Calculated properties

## CaNbO3 (Pnma)
DFT-r2SCAN results
magnetic moment per atom: 0.0 μ_B/atom

## HfSnSe2S (Pnma)
HSE06+D3 results
cell volume per atom: 24 Å³ per atom

## K2NiMnCl6 (P4/mmm)
r2SCAN+U+rVV10 fit to orders, mean field results
Néel temperature in the mean-field approximation from a fit to the energies of magnetic configurations: 403 K

## TiCl3 (P-62c)
r2SCAN+rVV10 results
ρ_calc: 2.85 g/cc
signed distance to the hull of all other phases (positive above): 37 meV atom⁻¹
cohesion energy: 4.16 eV per atom
observed: TiCl3 (phase not stated): density 2.68 g/cm³ (approximate), cohesive energy 3.93 eV per atom (heats of formation)

## LiFe2F6 (C2/m)
r2SCAN+U results
remark: the magnetic order is undecided
magnetic moment per atom: 0.1 μ_B/atom

## KFeO2 (Ima2)
r2SCAN+U results
largest local moment: 3.66 μB
μ_0M: 0.00 T
FM stabilisation energy against the most favourable competing order: -331 meV per magnetic atom
observed: KFeO2 (Pbca): ordered moment 3.91 μB (for Fe, neutron powder diffraction)

## NaSbO2(OH)2 (Pnc2)
r2SCAN+rVV10 results
magnetic moment per atom: 0.0 μ_B/atom

## FeIrF6 (R-3)
r2SCAN+U results
largest local moment: 4.03 μB
μ_0M: 0.59 T
FM stabilisation energy against the most favourable competing order: 1 meV per magnetic atom

## MgAl2CS2 (P-3m1)
DFT-PBE results
cell volume per atom: 16 Å³ per atom

## Ag2In2GeS6 (Cc), gap: G0W0, wavelength: 589, thickness: 500
r2SCAN+rVV10 with independent particles and G0W0's gap, where absorption reaches 1 per μm results
threshold energy hν for an absorption coefficient of 1 per micron: 2.44 eV

## NaLiGeS3 (Cc)
DFT-HSE06 results
theoretical minimum vertical gap between the valence and conduction bands: 3.85 eV

## Fe3GaO6 (Pna2_1)
DFT-r2SCAN results
magnetic moment per atom: 0.5 μ_B/atom

## Cr2SbO6 (P42/mnm)
r2SCAN+U results
E_f: -2.0 eV per atom

## Rb2Mn3S4 (Cm)
DFT-r2SCAN results
cell volume per atom: 24 Å³ per atom

## Hg2CdF6 (P-62m)
r2SCAN+rVV10 results
E_f: -1.9 eV per atom

## LaOF (Pnma)
DFT-r2SCAN results
ρ_calc: 6.50 g/cc
signed distance to the hull of all other phases (positive above): 36 meV atom⁻¹
cohesion energy: 6.67 eV per atom
observed: LaOF (CaF2 type, Fm-3m): density 6 g/cm³ (X-ray density from lattice constants, X-ray diffraction)

## Ba3HfSn2O9 (P-3m1)
DFT-r2SCAN results
theoretical minimum vertical gap between the valence and conduction bands: 3.62 eV

## Hg3Te2Cl2 (I2_13)
DFT-r2SCAN results
magnetic moment per atom: 0.0 μ_B/atom

## YMn6Ge6 (P6/mmm)
DFT-r2SCAN results
cell volume per atom: 15 Å³ per atom

## KRuS2 (I-42d)
DFT-r2SCAN results
cell volume per atom: 24 Å³ per atom

## CsRaF3 (R3c)
DFT-r2SCAN results
ε_elec from r2SCAN: 2.21

## YPt (Pm-3m)
DFT-r2SCAN results
cell volume per atom: 21 Å³ per atom

## TiRu2Be (Fm-3m)
DFT-r2SCAN results
ρ_calc: 8.48 g/cc
cohesion energy: 5.70 eV per atom
total DOS at the Fermi energy: 1.13 per eV per atom

## Ag4VO4Cl (I-4)
DFT-HSE06 results
theoretical band gap: 2.6 eV

## CuCl (Fm-3m)
r2SCAN+rVV10 results
theoretical band gap: 0.9 eV
observed: CuCl (F-43m): band gap 3.4 eV (direct)

## Rb2AgBSe4 (Cm)
DFT-HSE06 results
theoretical minimum vertical gap between the valence and conduction bands: 2.10 eV

## cotunnite-type TiO2 (Pnma)
DFT-r2SCAN results
E_f: -3.1 eV per atom
observed: TiO2 (phase not stated): formation enthalpy -944.7 kJ/mol (298 K)

## CsFeCrO4 (P6_3)
DFT-r2SCAN results
E_f: -2.0 eV per atom

## Na4Ca5Mn2Te9 (C2/m)
DFT-r2SCAN results
magnetic moment per atom: 0.0 μ_B/atom

## Ba3BiMnF5 (R-3m)
r2SCAN with spin-orbit coupling in second variation results
r2SCAN orbital moment on the atom with the largest magnetic moment: 0.057 μB

## Ni3Fe3O8 (R-3m)
r2SCAN+U results
largest local moment: 3.93 μB
μ_0M: 0.00 T
magnitude of the spin polarization at the Fermi level: 100 %
FM stabilisation energy against the most favourable competing order: -164 meV per magnetic atom

## Y2BiS3Cl3 (Pmmn)
DFT-HSE06 results
theoretical minimum vertical gap between the valence and conduction bands: 2.79 eV